DFT results

[r2SCAN] orthorhombic HfSi (hafnium monosilicide) (space group Cmcm): lattice parameter along the a axis = 3.695 Å, b = 9.797 Å, unit-cell edge length c = 3.727 Å, crystal density = 10.17 g cm⁻³, nearest-neighbor distance averaged over all atoms = 2.558 Å, smallest separation between any hafnium atom and another atom = 2.697 Å; vs measured: HfSi (FeB type, Pnma): density 10.27 g/cm³
[r2SCAN] rutile vanadium(IV) oxide (space group P4_2/mnm), +1% [110] uniaxial strain: lattice parameter along the a axis = 4.564 Å, unit-cell edge length c = 2.821 Å, crystal density = 4.687 g cm⁻³, nearest-neighbor distance averaged over all atoms = 1.910 Å, minimum first-shell coordination distance d_min of O = 1.906 Å, first-shell O bond distance (max.) = 1.950 Å; vs measured: unstrained VO2 (rutile, P42/mnm): a = 4.556, c = 2.86 Å (high-temperature form); unstrained VO2 (tetragonal, P42/mnm): density 4.65 g/cm³ (theoretical density)
[HSE06] orthorhombic Be3CdS3Se (space group Pmm2), +3% [100] uniaxial strain: lattice parameter along the a axis = 3.720 Å, b = 3.610 Å, unit-cell edge length c = 10.52 Å, crystal density = 3.698 g cm⁻³, nearest-neighbor distance averaged over all atoms = 2.201 Å, minimum first-shell coordination distance d_min of Cd = 2.505 Å
[r2SCAN] α-elemental boron, +0.75% [11-20] uniaxial strain: lattice parameter along the a axis = 4.901 Å, unit-cell edge length c = 12.51 Å, crystal density = 2.472 g cm⁻³, nearest-neighbor distance averaged over all atoms = 1.721 Å, minimum first-shell coordination distance d_min of B = 1.668 Å, first-shell B bond distance (max.) = 2.044 Å; vs measured: unstrained B (α-rhombohedral, R-3m): a = 4.908, c = 12.567 Å (hexagonal cell), density 2.46 g/cm³ (293 K)
[HSE06] orthorhombic AlB2P2As (space group Imm2), +1% isotropic strain within the (100) plane: lattice parameter along the a axis = 3.402 Å, b = 3.471 Å, unit-cell edge length c = 15.38 Å, crystal density = 3.393 g cm⁻³, nearest-neighbor distance averaged over all atoms = 2.087 Å, minimum first-shell coordination distance d_min of P = 2.024 Å
[HSE06] rhombohedral BiFeO3 (space group R3c): lattice parameter along the a axis = 5.577 Å, unit-cell edge length c = 13.98 Å, crystal density = 8.276 g cm⁻³, nearest-neighbor distance averaged over all atoms = 2.002 Å, minimum first-shell coordination distance d_min of O = 1.944 Å, first-shell O bond distance (max.) = 2.552 Å; vs measured: a = 5.58, c = 13.9 Å (rhombohedral R3c perovskite, 298 K, hexagonal axes), density 8.38 g/cm³ (bulk)
[HSE06] orthorhombic TlAgSe (space group Pnma): lattice parameter along the a axis = 8.469 Å, b = 4.662 Å, unit-cell edge length c = 7.622 Å, crystal density = 8.634 g cm⁻³, nearest-neighbor distance averaged over all atoms = 2.863 Å, minimum first-shell coordination distance d_min of Ag = 2.681 Å; vs measured: a = 7.476, b = 4.638, c = 8.69 Å (diffraction, on the paper's own axes), density 8.93 g/cm³ (TiNiSi type, X-ray diffraction)
[r2SCAN] trigonal Al3CuNiCo (space group P3m1): lattice parameter along the a axis = 4.061 Å, unit-cell edge length c = 5.018 Å, crystal density = 6.074 g cm⁻³, nearest-neighbor distance averaged over all atoms = 2.455 Å, minimum first-shell coordination distance d_min of Co = 2.471 Å, first-shell Co bond distance (max.) = 2.862 Å
[PBEsol] cubic Rh3SmC (space group Pm-3m): lattice parameter along the a axis = 4.149 Å, crystal density = 10.95 g cm⁻³, nearest-neighbor distance averaged over all atoms = 2.246 Å, average distance d_avg from C to the 6 nearest atoms = 2.075 Å
[r2SCAN] tetragonal W7Ta (space group P4/mmm): lattice parameter along the a axis = 4.496 Å, unit-cell edge length c = 6.375 Å, crystal density = 18.91 g cm⁻³, nearest-neighbor distance averaged over all atoms = 2.752 Å
[r2SCAN] tetragonal CuBS2 (space group I-42d), +1% [110] uniaxial strain: lattice parameter along the a axis = 5.013 Å, unit-cell edge length c = 8.994 Å, crystal density = 4.069 g cm⁻³, nearest-neighbor distance averaged over all atoms = 2.027 Å, minimum first-shell coordination distance d_min of S = 1.948 Å, first-shell S bond distance (max.) = 1.954 Å; vs measured: unstrained CuBS2 (I-42d): a = 5.044, c = 8.947 Å (powder X-ray diffraction)
[r2SCAN] Fe6AlGaSi4 (space group I4/mmm), +1.5% uniaxial strain along [001]: lattice parameter along the a axis = 3.881 Å, unit-cell edge length c = 16.97 Å, crystal density = 7.070 g cm⁻³, nearest-neighbor distance averaged over all atoms = 2.366 Å, minimum first-shell coordination distance d_min of Ga = 2.481 Å, first-shell Ga bond distance (max.) = 2.849 Å
[r2SCAN] trigonal Al3NiRu2 (space group P-3m1): lattice parameter along the a axis = 4.165 Å, unit-cell edge length c = 5.080 Å, crystal density = 7.436 g cm⁻³, nearest-neighbor distance averaged over all atoms = 2.521 Å, minimum first-shell coordination distance d_min of Ru = 2.511 Å, first-shell Ru bond distance (max.) = 2.569 Å
[r2SCAN] trigonal Ga3AsSb2 (space group P3m1), pressure: 6 GPa: lattice parameter along the a axis = 4.112 Å, unit-cell edge length c = 10.09 Å, crystal density = 5.931 g cm⁻³, nearest-neighbor distance averaged over all atoms = 2.484 Å, minimum first-shell coordination distance d_min of As = 2.396 Å, first-shell As bond distance (max.) = 2.477 Å
[rVV10] trigonal Ti2ZrTe6 (space group P-31m): lattice parameter along the a axis = 6.759 Å, unit-cell edge length c = 6.638 Å, crystal density = 6.023 g cm⁻³, nearest-neighbor distance averaged over all atoms = 2.829 Å
[r2SCAN] ε1-tricopper germanide (space group Pmmn), +1.5% isotropic strain within the (001) plane: lattice parameter along the a axis = 4.241 Å, b = 5.320 Å, unit-cell edge length c = 4.446 Å, crystal density = 8.715 g cm⁻³, nearest-neighbor distance averaged over all atoms = 2.557 Å, minimum first-shell coordination distance d_min of Ge = 2.547 Å; vs measured: Cu3Ge (Pmmn): a = 4.2 Å (on the paper's own axes)
[r2SCAN] tetragonal PdIr4 (space group I4/m): lattice parameter along the a axis = 6.089 Å, unit-cell edge length c = 3.856 Å, crystal density = 20.33 g cm⁻³, nearest-neighbor distance averaged over all atoms = 2.684 Å, average distance d_avg from Pd to the 12 nearest atoms = 2.733 Å
[r2SCAN] Ca2Au2PSb (space group P3m1), at 1 GPa: lattice parameter along the a axis = 4.462 Å, unit-cell edge length c = 7.953 Å, crystal density = 7.591 g cm⁻³, nearest-neighbor distance averaged over all atoms = 2.778 Å, minimum first-shell coordination distance d_min of P = 2.579 Å, first-shell P bond distance (max.) = 2.579 Å
[HSE06] orthorhombic ZnSiP2 (zinc silicon diphosphide) (space group Pna2_1): lattice parameter along the a axis = 6.474 Å, b = 7.606 Å, unit-cell edge length c = 6.215 Å, crystal density = 3.373 g cm⁻³, nearest-neighbor distance averaged over all atoms = 2.275 Å; vs measured: ZnSiP2 (chalcopyrite, I-42d): density 3.393 g/cm³ (single crystal, 298 K, X-ray density)
[r2SCAN] tetragonal Zn4O3S (space group I-42m), pressure: 12 GPa: lattice parameter along the a axis = 4.680 Å, unit-cell edge length c = 9.042 Å, crystal density = 5.728 g cm⁻³, nearest-neighbor distance averaged over all atoms = 1.970 Å, minimum first-shell coordination distance d_min of S = 2.217 Å, first-shell S bond distance (max.) = 2.217 Å
[PBEsol] KBr2 (space group C2/m), +1.5% biaxial strain in the (100) plane: lattice parameter along the a axis = 8.594 Å, b = 4.980 Å, unit-cell edge length c = 12.16 Å, crystal density = 2.691 g cm⁻³, nearest-neighbor distance averaged over all atoms = 2.905 Å, minimum first-shell coordination distance d_min of K = 3.225 Å
[r2SCAN] orthorhombic Al2InN3 (space group Imm2), +1.2% isotropic strain within the (001) plane: lattice parameter along the a axis = 3.250 Å, b = 9.832 Å, unit-cell edge length c = 4.515 Å, crystal density = 4.852 g cm⁻³, nearest-neighbor distance averaged over all atoms = 1.934 Å, minimum first-shell coordination distance d_min of Al = 1.889 Å
[rVV10] rhombohedral Sb4Se3 (space group R-3m), pressure: 2 GPa: lattice parameter along the a axis = 4.185 Å, unit-cell edge length c = 39.21 Å, crystal density = 6.063 g cm⁻³, nearest-neighbor distance averaged over all atoms = 2.896 Å, minimum first-shell coordination distance d_min of Sb = 2.858 Å, first-shell Sb bond distance (max.) = 3.033 Å
[r2SCAN] Ba2Zn4Al2SiGe (space group Amm2): lattice parameter along the a axis = 6.341 Å, b = 6.365 Å, unit-cell edge length c = 10.77 Å, crystal density = 5.280 g cm⁻³, nearest-neighbor distance averaged over all atoms = 2.763 Å, minimum first-shell coordination distance d_min of Ge = 2.639 Å
[HSE06] rhombohedral Ga2Zn2O5 (space group R3m), +1.5% isotropic strain within the (10-10) plane: lattice parameter along the a axis = 3.155 Å, unit-cell edge length c = 34.17 Å, crystal density = 5.832 g cm⁻³, nearest-neighbor distance averaged over all atoms = 1.951 Å, minimum first-shell coordination distance d_min of O = 1.834 Å, first-shell O bond distance (max.) = 2.098 Å
[r2SCAN] Ca3AuN (space group Pm-3m): lattice parameter along the a axis = 4.806 Å, crystal density = 4.955 g cm⁻³, nearest-neighbor distance averaged over all atoms = 2.602 Å; vs measured: a = 4.822 Å (diffraction)
[r2SCAN] orthorhombic MgCa4Te5 (space group Immm), +2% isotropic strain within the (001) plane: lattice parameter along the a axis = 4.529 Å, b = 6.455 Å, unit-cell edge length c = 21.99 Å, crystal density = 4.248 g cm⁻³, nearest-neighbor distance averaged over all atoms = 3.131 Å, minimum first-shell coordination distance d_min of Mg = 3.046 Å
[r2SCAN] rhombohedral Al4InAsSb4 (space group R3m), +0.75% [11-20] uniaxial strain: lattice parameter along the a axis = 4.352 Å, unit-cell edge length c = 53.30 Å, crystal density = 4.449 g cm⁻³, nearest-neighbor distance averaged over all atoms = 2.629 Å, minimum first-shell coordination distance d_min of Sb = 2.655 Å, first-shell Sb bond distance (max.) = 2.819 Å
[HSE06] rhombohedral Mg4KSb3 (space group R-3m), +3% isotropic strain within the (0001) plane: lattice parameter along the a axis = 4.869 Å, unit-cell edge length c = 37.27 Å, crystal density = 3.265 g cm⁻³, nearest-neighbor distance averaged over all atoms = 2.924 Å, minimum first-shell coordination distance d_min of Mg = 2.733 Å, first-shell Mg bond distance (max.) = 3.033 Å
[r2SCAN] RbLiPdF6 (space group P312): lattice parameter along the a axis = 5.204 Å, unit-cell edge length c = 6.208 Å, crystal density = 3.568 g cm⁻³, nearest-neighbor distance averaged over all atoms = 2.027 Å
[r²SCAN+D3(BJ)] Hf2NbSe2Te4 (space group P3m1): lattice parameter along the a axis = 3.791 Å, unit-cell edge length c = 19.87 Å, crystal density = 7.507 g cm⁻³, nearest-neighbor distance averaged over all atoms = 2.781 Å, minimum first-shell coordination distance d_min of Se = 2.677 Å, first-shell Se bond distance (max.) = 2.678 Å
[r2SCAN] orthorhombic OsB2 (space group Pmmn), -1% biaxial strain in the (001) plane: lattice parameter along the a axis = 2.846 Å, b = 4.637 Å, unit-cell edge length c = 4.093 Å, crystal density = 13.03 g cm⁻³, nearest-neighbor distance averaged over all atoms = 1.917 Å, minimum first-shell coordination distance d_min of Os = 2.169 Å; vs measured: OsB2 (Pmmn): a = 4.684, b = 2.871, c = 4.075 Å (on the paper's own axes); unstrained OsB2 (orthorhombic, Pmmn): density 12.83 g/cm³ (theoretical density)